First-principles data

[r2SCAN+D3(BJ)] wurtzite zinc telluride, +0.75% biaxial strain in the (10-10) plane: calculated bandgap = 1.82 eV; vs observed: ZnTe (P63mc): band gap = 2.3 eV (nanostructure, micro-photoluminescence of single nanowires at room temperature)
[PET-OMat-S (machine-learned potential)] B20 manganese silicide: lowest zone-centre optic mode frequency (negative when imaginary) = 194.8 cm-1
[DFT (r2SCAN)] Mg2SnS3O (Cm), +3.6% shear strain between [001] and [010]: lowest zone-centre optic mode frequency (negative when imaginary) = 85.21 cm-1
[DFT (r2SCAN)] In2AlGaSe6 (P1), at 2 GPa: lowest zone-centre optic mode frequency (negative when imaginary) = 47.31 cm-1, orientationally averaged electronic relative permittivity ε_r,∞ = 6.753, static refractive index n(0) averaged over directions = 2.599
[DFT (PBEsol)] Cu2HgGeTe2SSe (Cm, monoclinic), +2.4% uniaxial strain along [001]: density of states N(E) averaged over approximately E_F ± 0.2 eV = 0.107 states/eV per atom, strain energy = 2.895 meV per atom, uniaxial stress (+ tensile, − compressive) = 1.590 GPa
[SevenNet-0+D3(BJ) (machine-learned potential)] SrMgPO4F (C2/c, monoclinic): E_f = -3.07 eV per atom
[r2SCAN+rVV10] FrMnBr2Cl (Cmcm, orthorhombic) (remark: not the ground state): electron effective mass = 1.46 m₀
[BEEF-vdW] MgTl2S4 (R-3m), on the lattice of MgTl2Se4 (remark: without LO-TO splitting): highest-frequency Γ mode without LO–TO splitting = 313 cm-1
[DFT (PBEsol)] NiTaP2 (P63/mmc): density of states N(E) averaged over approximately E_F ± 0.2 eV = 0.402 states/eV per atom, Hill-averaged shear modulus G_H = 111.7 GPa, Hill Young's modulus E_H = 283.0 GPa, elastic modulus C11 = 309.6 GPa, elastic modulus C12 = 146.7 GPa, elastic modulus C13 = 131.5 GPa
[SCAN+rVV10] Ca-Al-Zn compound Ca3Al4Zn2 (P-62m, hexagonal): E_f = -0.29 eV per atom
[r2SCAN+rVV10] Ba2MnZn2As2O2 (I4/mmm, tetragonal), +1% biaxial strain in the (001) plane: magnetic moment per atom = 0.54 μB/atom
[rVV10] h-boron nitride, +3% shear strain between [11-20] and [1-100] (remark: without LO-TO splitting): highest-frequency Γ mode without LO–TO splitting = 1341 cm-1; vs observed: unstrained BN (hexagonal, AA' stacking, P63/mmc): highest zone-centre phonon = 1366 cm⁻¹ (Raman spectroscopy)
[LDA (VWN)] KNaSn2Bi2 (P4mm): density of states N(E) averaged over approximately E_F ± 0.2 eV = 0.443 states/eV per atom
[r2SCAN+D3(BJ)] MgGa2SnAs4 (I-42m): direction-averaged hole mass m_h (harmonic mean) = 0.155 m₀
[mBEEF] LaAlSeS (Pm) (remark: doubtful): electron effective mass = 0.61 m₀
[PET-OMat-S (machine-learned potential)] Sn6S2Se3Te (C2/m, monoclinic) (remark: without LO-TO splitting): highest-frequency Γ mode without LO–TO splitting = 182 cm-1
[DFT (PBEsol)] dipotassium diselenide (P-6m2, hexagonal): lowest zone-centre optic mode frequency (negative when imaginary) = 33.31 cm-1
[PBEsol+D3] lanthanum gold zinc silicide (LaAu2ZnSi) (I-4m2, tetragonal), on the lattice of LaAu2ZnAl: density of states N(E) averaged over approximately E_F ± 0.2 eV = 0.440 states/eV per atom
[DFT (PBEsol)] CuSiP2 (P-4m2, tetragonal): lowest zone-centre optic mode frequency (negative when imaginary) = 130.2 cm-1, phonon contribution to the basal-plane electrical resistivity at 300 K = 23.38 micro-ohm cm, phonon-limited electrical resistivity ρ_c at 300 K = 52.47 micro-ohm cm, electron-phonon coupling constant λ = 0.357, mean free path l_e of conduction electrons at 300 K = 7.559 nm
[HLE16] strontium titanium trioxide (P21/m, monoclinic), -1.5% uniaxial strain along [001]: orientationally averaged electronic relative permittivity ε_r,∞ = 3.235, static refractive index n(0) averaged over directions = 1.799; vs observed: unstrained SrTiO3 (cubic perovskite, Pm-3m): electronic permittivity = 5.1 (single crystal, ellipsometry); unstrained SrTiO3 (cubic, Pm-3m): refractive index = 2.41 (mean index)
[DFT (r2SCAN)] strontium aluminum gold sulfide (SrAlAuS3) (Cmcm, orthorhombic) (remark: doubtful): electron effective mass = 0.48 m₀
[DFT (PBEsol)] V-Ir-Ga compound VIrGa (I4mm, tetragonal): elastic modulus C13 = 187.2 GPa, elastic modulus C33 = 236.6 GPa, elastic modulus C44 = 125.2 GPa, direction-averaged ω_p = 4.128 eV, in-plane Drude plasma frequency = 3.510 eV, Drude plasma energy ħω_p along the c axis = 5.147 eV
[hybrid DFT (HSE06)] TiNiIn5 (P4/mmm): bulk modulus = 84 GPa
[BEEF-vdW] TaMn3Ge2C2 (P3m1, trigonal): mean atomic volume = 12.1 Å³/atom
[DFT (r2SCAN)] Ni3N (P6322): lowest zone-centre optic mode frequency (negative when imaginary) = 141.7 cm-1
[DFT (r2SCAN)] Sr2AgHg (Amm2): mean atomic volume = 32.5 Å³/atom
[DFT (LDA)] wurtzite indium monoantimonide, +0.75% uniaxial strain along [0001]: calculated bandgap = 0.00 eV; vs observed: unstrained InSb (zincblende, F-43m): band gap = 0.17 eV (300 K)
[WC] Ti-Ni-Al compound TiNi2Al (P63/mmc, hexagonal): mean atomic volume = 13.0 Å³/atom
[r2SCAN+rVV10] TiCo2P2 (P-3m1): calculated bandgap = 0.00 eV
[r2SCAN+D3(BJ)+SOC] rubidium barium thorium selenide (Rb2BaThSe4) (P2/m, monoclinic): electron effective mass = 0.72 m₀
[GAM] scandium cobalt hydride (ScCoH6) (R-3m, rhombohedral) (remark: doubtful: the gap is so narrow that the bands may be inverted): direction-averaged hole mass m_h (harmonic mean) = 0.170 m₀
[DFT (LDA)] columbium carbide (P-6m2, hexagonal): mean atomic volume = 11.1 Å³/atom; vs observed: NbC (Fm-3m): volume = 11.16 Å³/atom (diffraction)